{"formula": "MoSeTe", "sg": "Pnnm", "xc": "PET-MAD-S 1.6+D3(BJ) (machine-learned potential)", "bulk modulus K [GPa]": 42}
{"formula": "RhNaK2F6", "sg": "Fm-3m", "experiment": "volume 14.62 Å³/atom (diffraction)", "xc": "PET-OMat-S+D3(BJ) (machine-learned potential)", "V/N [Å³/atom]": 14.8}
{"formula": "Ru3Nb", "case": "(0001) film, about 9 Å thick, with Cu for the outermost Ru", "xc": "GGA-PBEsol", "mean nearest-neighbor separation [Å]": 2.548, "separation of the outermost nuclei along the surface normal [Å]": 6.370, "distance from a substituent to the closest unsubstituted atom of the slab [Å]": 2.613}
{"formula": "PbPt5Si", "sg": "P4/mmm", "case": "As incorporated on the Si sublattice, 1 in 4", "xc": "HSE", "density of states within about 0.4 eV of the Fermi energy [states/eV per atom]": 0.168}
{"formula": "Al2AgV", "sg": "P4/mmm", "xc": "PET-OMat-S (machine-learned potential)", "V/N [Å³/atom]": 15.4}
{"formula": "arsenopyrite-type rhodium diphosphide", "sg": "P21/c", "case": "(100) face, 15.8 Å film", "xc": "optB88-vdW", "CBM depth below vacuum [eV]": 5.28}
{"formula": "Al6Ni2Rh3Pt", "sg": "I4mm", "xc": "GGA-PBEsol", "V/N [Å³/atom]": 12.9}
{"formula": "PtGaAlIn6O8", "sg": "F-43m", "xc": "HISS+SOC", "transverse acoustic velocity vT in polycrystalline form [km/s]": 3.013, "Debye temperature (elastic) [K]": 413.0}
{"formula": "Al2CuIrRu2", "sg": "P4/mmm", "case": "In incorporated on the Ru sublattice, 1 in 8", "xc": "r²SCAN-L", "density of states within about 0.4 eV of the Fermi energy [states/eV per atom]": 0.776}
{"formula": "RuNi3Sr2Ge4", "sg": "C222", "xc": "GGA-PBEsol", "remark": "doubtful: it relaxed to a cell whose proportions differ from the given one's by over 8%", "V/N [Å³/atom]": 17.6}
{"formula": "AcSCl", "sg": "F-43m", "case": "(110) face, 12.3 Å film", "xc": "r²SCAN", "E_vac − E_VBM [eV]": 5.13}
{"formula": "VNbO5", "sg": "P-1", "xc": "GGA-PBEsol", "remark": "doubtful: it relaxed to a cell whose proportions differ from the given one's by over 8%", "ΔH_mix relative to Nb2O5 (C2/m) and V2O5 (C2/m) [meV per atom]": 24.04}
{"formula": "CsClF2", "sg": "R-3m", "case": "I incorporated on the Cl sublattice, 1 in 8", "xc": "HSE", "substitution energy [eV]": -1.00}
{"formula": "B5N4As", "sg": "Imm2", "xc": "SevenNet-0 (machine-learned potential)", "formation enthalpy [eV/atom]": -0.51}
{"formula": "Cu3Ta4", "sg": "P6/mmm", "xc": "PET-OMAD-S (machine-learned potential)", "formation enthalpy [eV/atom]": 0.02}
{"formula": "LaGaSe2", "sg": "Pm", "case": "Te substituting for Se (next to 1 Ga), 8.33% Te", "xc": "r²SCAN", "calculated largest gap near EF [eV]": 0.857, "calculated gap between the highest occupied and lowest unoccupied levels [eV]": 0.857}